Crystal; Space group; System; observed; Functional; Remark; Result
Cu; Fm-3m; -1.6% biaxial strain in the (001) plane; "unstrained Cu (Fm-3m): resistivity 1.72 μΩ cm (bulk), electron–phonon coupling constant 0.13 (average over Fermi surface); unstrained Cu (fcc, Fm-3m): resistivity 1.72 μΩ cm (293 K)"; GGA-PBEsol; -; "ρ_ph(300 K) in the ab plane 1.633 μΩ cm; phonon-induced electrical resistivity in the c direction at 300 K 1.624 μΩ cm; λ_e-ph 0.117; 300 K electron mean free path 41.06 nm"
VTiC; R3m; on the lattice of ZrTiC; -; GGA-PBEsol; -; "ρ_ph(300 K) in the ab plane 44.46 μΩ cm; phonon-induced electrical resistivity in the c direction at 300 K 45.08 μΩ cm; λ_e-ph 0.537; 300 K electron mean free path 2.383 nm"
trigonal SnAg₃; P3̄m1; -; SnAg3 (Cu3Ti type (oP8), Pmmn): resistivity 12.5 μΩ cm; GGA-PBEsol; doubtful; ρ_ph(300 K) in the ab plane 6.228 μΩ cm
tetragonal Ni₂LuB₂C; I4/mmm; -; resistivity 46.8 μΩ cm (single crystal, in the basal plane, 295 K, in-plane resistivity), resistivity 36 μΩ cm (single crystal, 300 K, dc transport), electron–phonon coupling constant 1.14 (single crystal, by McMillan's formula, from Tc and the Debye temperature); GGA-PBEsol; -; "ρ_ph(300 K) in the ab plane 38.25 μΩ cm; phonon-induced electrical resistivity in the c direction at 300 K 41.76 μΩ cm; λ_e-ph 0.910; 300 K electron mean free path 3.270 nm"
tetragonal MoTaNb; I4mm; -; -; GGA-PBEsol; -; "ρ_ph(300 K) in the ab plane 8.217 μΩ cm; phonon-induced electrical resistivity in the c direction at 300 K 12.62 μΩ cm; λ_e-ph 0.490; 300 K electron mean free path 7.880 nm"
TiAlRu2; P4/mmm; -; -; GGA-PBEsol; -; "ρ_ph(300 K) in the ab plane 13.13 μΩ cm; phonon-induced electrical resistivity in the c direction at 300 K 20.86 μΩ cm; λ_e-ph 0.396; 300 K electron mean free path 8.044 nm"
tetragonal Pt₂Si; I4/mmm; -; Pt2Si (I4/mmm): resistivity 35.2 μΩ cm (film, 295 K, four-point probe); GGA-PBEsol; -; "ρ_ph(300 K) in the ab plane 4.697 μΩ cm; phonon-induced electrical resistivity in the c direction at 300 K 3.501 μΩ cm; λ_e-ph 0.263; 300 K electron mean free path 35.92 nm"
MoP; P-6m2; at 6 GPa; -; r²SCAN; -; "ρ_ph(300 K) in the ab plane 11.41 μΩ cm; phonon-induced electrical resistivity in the c direction at 300 K 8.315 μΩ cm; λ_e-ph 0.272; 300 K electron mean free path 11.53 nm"
B2 AlCo; -; (001) biaxial strain, ε_∥ = -1.5%, ε_⊥ = 0; "unstrained AlCo (Pm-3m): resistivity 14 μΩ cm (295 K); unstrained AlCo (Pm-3m): resistivity 16.6 μΩ cm"; GGA-PBEsol; -; "ρ_ph(300 K) in the ab plane 3.609 μΩ cm; phonon-induced electrical resistivity in the c direction at 300 K 3.450 μΩ cm; λ_e-ph 0.062; 300 K electron mean free path 67.57 nm"
tetragonal AlIr₂Ta; P4/mmm; -; -; GGA-PBEsol; doubtful; ρ_ph(300 K) in the ab plane 8.141 μΩ cm
HfRh3; Pm-3m; -1.2% biaxial strain in the (001) plane; -; GGA-PBEsol; -; "ρ_ph(300 K) in the ab plane 10.47 μΩ cm; phonon-induced electrical resistivity in the c direction at 300 K 10.93 μΩ cm; λ_e-ph 0.352; 300 K electron mean free path 8.213 nm"
gamma-AlTi; -; -; AlTi (phase not stated): resistivity 48.5 μΩ cm (fused sample); GGA-PBEsol; -; "ρ_ph(300 K) in the ab plane 16.65 μΩ cm; phonon-induced electrical resistivity in the c direction at 300 K 30.89 μΩ cm; λ_e-ph 0.435; 300 K electron mean free path 5.133 nm"
trigonal WZrC; P3m1; -; -; GGA-PBEsol; doubtful; "ρ_ph(300 K) in the ab plane 138.3 μΩ cm; phonon-induced electrical resistivity in the c direction at 300 K 157.4 μΩ cm; λ_e-ph 0.472; 300 K electron mean free path 2.432 nm"
hexagonal CuPt; P6̄m2; -; -; r²SCAN; -; "ρ_ph(300 K) in the ab plane 3.537 μΩ cm; phonon-induced electrical resistivity in the c direction at 300 K 7.558 μΩ cm; λ_e-ph 0.190; 300 K electron mean free path 19.93 nm"
B32 GaLi; -; (001)-plane biaxial strain: -2%; -; GGA-PBEsol; doubtful; "ρ_ph(300 K) in the ab plane 38.73 μΩ cm; phonon-induced electrical resistivity in the c direction at 300 K 34.41 μΩ cm; λ_e-ph 0.327; 300 K electron mean free path 17.43 nm"
HfZr2C3; P-3m1; -; -; GGA-PBEsol; -; "ρ_ph(300 K) in the ab plane 15.91 μΩ cm; phonon-induced electrical resistivity in the c direction at 300 K 15.46 μΩ cm; λ_e-ph 0.175; 300 K electron mean free path 22.28 nm"
AlZr₂N MAX phase; -; -; -; GGA-PBEsol; -; "ρ_ph(300 K) in the ab plane 21.83 μΩ cm; phonon-induced electrical resistivity in the c direction at 300 K 26.36 μΩ cm; λ_e-ph 0.336; 300 K electron mean free path 7.761 nm"
hexagonal close-packed Mg; -; -; resistivity 4.5 μΩ cm (hexagonal, single crystal, in the basal plane, 298 K), resistivity 3.77 μΩ cm (hcp, along c, 293 K), electron–phonon coupling constant 0.29 (hcp, tunnelling, proximity tunnel effect); r²SCAN; -; "ρ_ph(300 K) in the ab plane 4.324 μΩ cm; phonon-induced electrical resistivity in the c direction at 300 K 3.861 μΩ cm; λ_e-ph 0.229; 300 K electron mean free path 26.93 nm"
rock-salt LuS; Fm3̄m; (001)-plane biaxial strain: +1.5%; -; r²SCAN; -; "ρ_ph(300 K) in the ab plane 41.57 μΩ cm; phonon-induced electrical resistivity in the c direction at 300 K 33.18 μΩ cm; λ_e-ph 1.192; 300 K electron mean free path 2.592 nm"
rhombohedral TiZrC; R3m; -; -; GGA-PBEsol; -; "ρ_ph(300 K) in the ab plane 19.06 μΩ cm; phonon-induced electrical resistivity in the c direction at 300 K 36.63 μΩ cm; λ_e-ph 0.272; 300 K electron mean free path 7.011 nm"
cubic Cu₃Pt; Pm3̄m; (111)-plane biaxial strain: +0.75%; "unstrained Cu3Pt (Pm-3m): resistivity 2.7 μΩ cm (298 K, ordered, phonon part only); unstrained Cu3Pt (ordered L1_2, Pm-3m): resistivity 2.7 μΩ cm (298 K, phonon part only, residual resistivity subtracted)"; GGA-PBEsol; doubtful; "ρ_ph(300 K) in the ab plane 3.494 μΩ cm; phonon-induced electrical resistivity in the c direction at 300 K 3.239 μΩ cm; λ_e-ph 0.121; 300 K electron mean free path 28.50 nm"
rutile IrO₂; -; (001) biaxial strain, ε_∥ = +2.4%, ε_⊥ = 0; unstrained IrO2 (rutile, P42/mnm): resistivity 28 μΩ cm (single crystal, in the basal plane, 300 K, resistivity), resistivity 49 μΩ cm (single crystal, along c, 300 K, resistivity); GGA-PBEsol; -; "ρ_ph(300 K) in the ab plane 8.473 μΩ cm; phonon-induced electrical resistivity in the c direction at 300 K 13.86 μΩ cm; λ_e-ph 0.166; 300 K electron mean free path 13.76 nm"
δ′-NbN; P63/mmc; at 12 GPa; "NbN (Fm-3m) at ambient pressure: electron–phonon coupling constant 0.906 (by McMillan's formula); NbN (fcc, Fm-3m) at ambient pressure: resistivity 78 μΩ cm; NbN (phase not stated) at ambient pressure: resistivity 78 μΩ cm"; GGA-PBEsol; -; "ρ_ph(300 K) in the ab plane 13.48 μΩ cm; phonon-induced electrical resistivity in the c direction at 300 K 11.15 μΩ cm; λ_e-ph 0.178; 300 K electron mean free path 17.32 nm"
AlB2-type MgB₂; -; uniaxial strain ε = -0.8% along [0001]; "unstrained MgB2 (AlB2 type, P6/mmm): resistivity 8 μΩ cm (273 K); unstrained MgB2 (P6/mmm): electron–phonon coupling constant 0.89 (polycrystal, 87.7% dense, by McMillan's formula, McMillan formula with Tc = 39 K)"; GGA-PBEsol; -; "ρ_ph(300 K) in the ab plane 5.821 μΩ cm; phonon-induced electrical resistivity in the c direction at 300 K 5.096 μΩ cm; λ_e-ph 0.590; 300 K electron mean free path 20.34 nm"